Simulation summary

formula	symmetry	case	functional	remark	result	measured
NaCl-type lanthanum monosulfide	-	(0 0 1)-oriented surface, 14.5 Å film	DFT-PBE	-	calculated energy band gap 0.00 eV	bulk LaS (Fm-3m): band gap 0 eV (a metal, no gap)
As$_2$Se$_3$ (arsenic triselenide)	-	$\mathrm{V_{As}}$[0] defect (3-fold site) in a sheet, 30-atom cell	DFT-r2SCAN	doubtful	net spin magnetization integrated over the cell 0.385 μB; maximum local spin moment 0.035 μB	-
orthorhombic W$_2$Co$_2$BAs	Pmn2$_1$, orthorhombic	(1 0 0)-oriented surface, 6.8 Å film	MACE-MPA-0 (machine-learned potential)	-	E$_{surf}$ 2.48 J/m^2	-
skippenite (Bi2Se2Te)	R-3m	sheet, 3 layers	PBE+D3(BJ)	-	average nearest-neighbor distance 2.944 angstrom; thickness between the outermost atoms 26.64 angstrom; mean layer spacing 9.680 angstrom	-
TlAlF4	P4/mmm	-	AM05	-	calculated energy band gap 4.27 eV	-
orthorhombic FeNi$_2$	Pmmm, orthorhombic	(1 1 0)-oriented surface, 8.1 Å film	DFT (LDA)	-	net magnetic moment μ 1.32 μB per atom	-
cubic NaIn	Fd$\bar{3}$m, cubic	-	PET-OMAD-S (machine-learned potential)	-	E$_{form}$ -0.15 eV per atom	-
trigonal Hf$_2$TiN$_3$	P$\bar{3}$m1, trigonal	$\mathrm{V_{N}}$[0] defect (site 1 of 4), 48-atom cell	DFT-PBE	-	N(E) within ~0.4 eV of E$_F$ 0.350 states/eV per atom	-
Mn2ZnAl	P4/mmm	(110) surface, 5.7 Å film	DFT-PBEsol	-	average nearest-neighbor distance 2.560 angstrom; height difference between the highest and lowest nuclei in the film 4.071 angstrom; shortest interatomic distance 2.538 angstrom	-
tetragonal LaCuOSe (lanthanum copper oxyselenide)	P4/nmm, tetragonal	(1 0 0)-oriented surface, 8.1 Å film	DFT-PBEsol	-	CBM depth below vacuum 2.25 eV	-
rhombohedral Ge$_5$SiN$_8$	R$\bar{3}$m, rhombohedral	$\mathrm{V_{N}}$[0] defect (next to 4 Ge), 28-atom cell, from the pure elements	MACE-MPA-0 (machine-learned potential)	-	defect formation energy 2.26 eV	-
4H-ZnS	P63mc	(10-10) surface, 16.7 Å film	PBEsol+D3	-	ionisation energy 5.91 eV	ZnS (phase not stated): ionisation energy 7.5 eV (photothreshold)
trigonal GaAl$_2$N$_3$	P3m1, trigonal	$\mathrm{V_{N}}$[0] defect (site 3 of 6), 48-atom cell, from the pure elements	PET-OMat-S (machine-learned potential)	-	defect formation energy 3.04 eV	-
monoclinic Cu$_3$In$_2$AlO$_6$	C2/m, monoclinic	(1 0 0)-oriented surface, 14.3 Å film	DFT-PBE	-	E$_{surf}$ 1.59 J/m^2	-
hexagonal Nb$_4$InC$_3$	P6$_3$/mmc, hexagonal	-	DFT-PBEsol	-	N(E) within ~0.4 eV of E$_F$ 0.271 states/eV per atom	-
triclinic Hf$_3$ZrO$_8$	P1, triclinic	$\mathrm{V_{O}}$[0] defect (site 7 of 8), 24-atom cell, from the pure elements	MACE-MPA-0 (machine-learned potential)	-	defect formation energy 6.16 eV	-
rhombohedral YSc$_4$N$_5$	R$\bar{3}$m, rhombohedral	$\mathrm{Si_{N}}$ defect (site 2 of 3), 1 in 15	DFT-PBEsol	doubtful	net spin magnetization integrated over the cell 0.002 μB; maximum local spin moment 0.000 μB	-
monoclinic Ga$_4$AlAs$_5$	Cm, monoclinic	(11$\bar{2}$0)-oriented surface, 8.1 Å film	MS2	-	CBM depth below vacuum 4.05 eV	-
tetragonal HfZr$_3$Si$_4$S$_4$	I4mm, tetragonal	$\mathrm{V_{Zr}}$[0] defect (site 2 of 2), 24-atom cell	DFT-PBEsol	-	calculated HOMO-LUMO gap 0.000 eV	-
orthorhombic Mg$_3$NP	Pnma, orthorhombic	-	DFT-PBE	-	m$_h$* (harmonic average over directions) 0.294 m0; G$_{VRH}$ 68.18 GPa; Young's modulus (Voigt–Reuss–Hill average) 163.1 GPa	-
pseudobrookite-type magnesium dititanate	-	(0 0 1)-oriented surface, 15.0 Å film	DFT-PBEsol	-	average nearest-neighbor distance 1.857 angstrom; height difference between the highest and lowest nuclei in the film 13.96 angstrom; shortest interatomic distance 1.679 angstrom	-
orthorhombic Sn$_3$SiGe$_4$	Amm2, orthorhombic	-	GFN1-xTB (tight binding)	doubtful: it relaxed to a cell whose proportions differ from the given one's by over 8%	cell volume per atom 19.5 Å^3/atom	-
hexagonal Mo$_2$SeTe$_3$	P$\bar{6}$m2, hexagonal	$\mathrm{V_{Mo}}$[0] defect (site 1 of 3), 36-atom cell, from the pure elements	PET-OMat-S (machine-learned potential)	doubtful: it includes the strain energy of another functional's geometry	defect formation energy 2.80 eV	-
monoclinic TaSnS$_4$	P2/m, monoclinic	atomically thin sheet, 2 layers	PBE+D3(BJ)	-	WF 5.53 eV	-
wulfenite (lead molybdate)	I4$_1$/a, tetragonal	-	LAK	-	E$_{form}$ -2.19 eV per atom	formation enthalpy -1051.9 kJ/mol, or -1.817 eV/atom (wulfenite, 298.15 K)
orthorhombic Pd$_2$PtAu$_2$Ag	Amm2, orthorhombic	-	DFT-PBEsol	-	density 15.99 g/cm³; average nearest-neighbor distance 2.779 angstrom; lattice constant a 4.679 angstrom; length of lattice vector b 2.780 angstrom; lattice constant c 14.53 angstrom; average bond length from Pt to its 12 closest atoms 2.810 angstrom	-
orthorhombic FeCoPt	Imm2, orthorhombic	(1 0 0)-oriented surface, 5.3 Å film	DFT-PBEsol	-	E$_{surf}$ 2.42 J/m^2	-
Mg2AuCu3	R-3m	neutral Cu vacancy, under -0.75% of biaxial strain in the (0001) plane ({111} on the underlying cubic axes), 24-atom cell	DFT-PBE	-	N(E) within ~0.4 eV of E$_F$ 0.366 states/eV per atom	-
Ta4CN	P-3m1	S substituting for C, 1 in 4	vdW-DF-cx	-	N(E) within ~0.4 eV of E$_F$ 0.406 states/eV per atom	-
rhombohedral graphite (carbon)	-	-	rev-vdW-DF2	-	cell volume per atom 8.7 Å^3/atom	volume 8.74 Å³/atom (diffraction)
rhombohedral InGaS$_2$	R3m, rhombohedral	-	PBEsol+D3	-	CBM effective mass 0.15 m0	-
c-boron arsenide	-	(1 1 0)-oriented surface, 5.1 Å film	PET-OMat-S+D3(BJ) (machine-learned potential)	-	E$_{surf}$ 1.90 J/m^2	-